With DFT-HSE06, we obtain for Ag3La4Zn (space group P4/mmm) (pressurized to 2 GPa) (remark: without LO-TO splitting) a maximum zone-center phonon frequency (no LO-TO splitting) of 126 cm-1.
Calculations on lonsdaleite Ge (initial structure: lonsdaleite) with DFT-r2SCAN (remark: without LO-TO splitting) yield a maximum zone-center phonon frequency (no LO-TO splitting) of 295 cm-1. Experimentally, it has a highest zone-centre phonon of 299 cm⁻¹ (4-layer polytype, powder, Raman).